Simulation summary

Compound, Space group, measured, Method, Atomic volume [A^3/atom]
HgTe, P3221, HgTe (F-43m): volume 33.50 Å³/atom (diffraction), r²SCAN+rVV10, 30.8
L12 TiNi3, -, TiNi3 (P63/mmc): volume 11.67 Å³/atom (diffraction), r2SCAN, 11.4
K2BaCaNb2O8, P-3m1, -, r2SCAN, 17.2
D022 ZrAl3, I4/mmm, -, r2SCAN, 17.5
SrCuAlSi2S7, P31, -, r2SCAN, 21.9
ilmenite-type CaPbO3, -, -, r2SCAN, 14.5
Zr2Ta2NbAl15, I4mm, -, r2SCAN, 16.4
CoNi3, Pmma, -, r2SCAN, 10.6
LaY2BiTa2O12, P2/c, -, r2SCAN, 13.1
Tl3Ga5O12, Pc, -, r²SCAN+rVV10, 11.8
MnFeN2, P-3m1, -, r2SCAN, 8.8
orthorhombic perovskite LaGaO3, -, volume 11.78 Å³/atom (diffraction), r2SCAN, 11.8
Zr6Re6AlSi5, P-6, -, r2SCAN, 16.2
YGa2, I41/amd, YGa2 (P6/mmm): volume 21.10 Å³/atom (diffraction), r2SCAN, 20.9
Ti3Si, Pnma, -, r2SCAN, 16.5
CuZn2GaO4, Pmn21, -, r2SCAN, 11.8
Ta2CoNiB2, Pmc21, -, PBEsol, 10.7
MoTe3O12, P-1, -, r²SCAN+rVV10, 11.5
NiCuAl3, P3m1, -, r2SCAN, 14.0
PdSn5O12, P2/m, -, r2SCAN, 11.8
TiTa2GeCN, P63mc, -, r2SCAN, 12.6
MnFe4CoRh2, P4mm, -, r2SCAN, 12.7
Ta2VCr3, P63/mmc, -, r2SCAN, 14.0
TaRu2Zn, Fm-3m, -, r2SCAN, 14.5
DyNi4Si, Cmmm, -, r2SCAN, 13.2
Zr3P, Pnma, -, r2SCAN, 19.9
Hf5ZnB8, Pmmm, -, r2SCAN, 11.0
NaBeAs, P63/mmc, volume 18.85 Å³/atom (diffraction), r2SCAN, 18.7
Hf6CoGe2, P-62m, -, r2SCAN, 18.8
TaB, Cmcm, volume 11.21 Å³/atom (diffraction), r2SCAN, 11.2
Y2Zr2Cu2O, I4/mmm, -, r2SCAN, 19.3
CaY3Si8, P-4m2, -, r2SCAN, 19.7